Task: estimate the SevenNet-0 (machine-learned potential) result for Y₄Bi₂NbSbSe₁₄ (space group C2/m) (remark: without LO-TO splitting).
Answer: highest-frequency Γ mode without LO–TO splitting 212 cm^-1

Q: What does GGA-PBEsol give for GeTiO₄ (space group Cmmm) (with the lattice vectors of GeSiO₄) (remark: without LO-TO splitting)?
A: The highest-frequency Γ mode without LO–TO splitting is 988 cm^-1.

Task: estimate the GGA-PBEsol result for SnGeSe₂ (space group R3̄m) (+1.2% [112̄0] uniaxial strain) (remark: without LO-TO splitting).
Answer: highest-frequency Γ mode without LO–TO splitting 156 cm^-1

Task: estimate the SevenNet-0 (machine-learned potential) result for indium aluminum nitride (InAl₄N₅) (space group R3m) (remark: without LO-TO splitting).
Answer: highest-frequency Γ mode without LO–TO splitting 783 cm^-1

Q: What does GGA-PBEsol give for hcp ruthenium (remark: without LO-TO splitting)?
A: The highest-frequency Γ mode without LO–TO splitting is 268 cm^-1.

Q: What does EAM (force field) give for Fe2Co3Pt (space group Cmmm) (remark: without LO-TO splitting)?
A: The highest-frequency Γ mode without LO–TO splitting is 319 cm^-1.

Q: What does GGA-PBEsol give for Sc2InGaO6 (space group R3) (+3% uniaxial strain along [1-100], other dimensions held) (remark: without LO-TO splitting)?
A: The highest-frequency Γ mode without LO–TO splitting is 605 cm^-1.

Q: What does GGA-PBEsol give for tin silicide (SnSi₃) (space group R3m) (-1.5% [0001] uniaxial strain) (remark: without LO-TO splitting)?
A: The highest-frequency Γ mode without LO–TO splitting is 475 cm^-1.

Q: What does r²SCAN give for VNbC2 (space group P-6m2) (remark: without LO-TO splitting)?
A: The highest-frequency Γ mode without LO–TO splitting is 650 cm^-1.

Q: What does r²SCAN give for strontium titanate (SrTiO₃) (space group Amm2) (+0.8% [100] uniaxial strain) (remark: without LO-TO splitting)?
A: The highest-frequency Γ mode without LO–TO splitting is 544 cm^-1.
When unstrained SrTiO3 (cubic perovskite, Pm-3m) is measured, the highest zone-centre phonon is 546 cm⁻¹ (earlier experimental reports).

Q: What does PET-OMat-S (machine-learned potential) give for TiSiC₂ (space group R3m) (+2% [0001] uniaxial strain, lateral dimensions fixed) (remark: without LO-TO splitting)?
A: The highest-frequency Γ mode without LO–TO splitting is 706 cm^-1.

Q: What does GGA-PBEsol give for Ge5Si (space group Imm2) (-3% uniaxial strain along [100], other dimensions held) (remark: without LO-TO splitting)?
A: The highest-frequency Γ mode without LO–TO splitting is 404 cm^-1.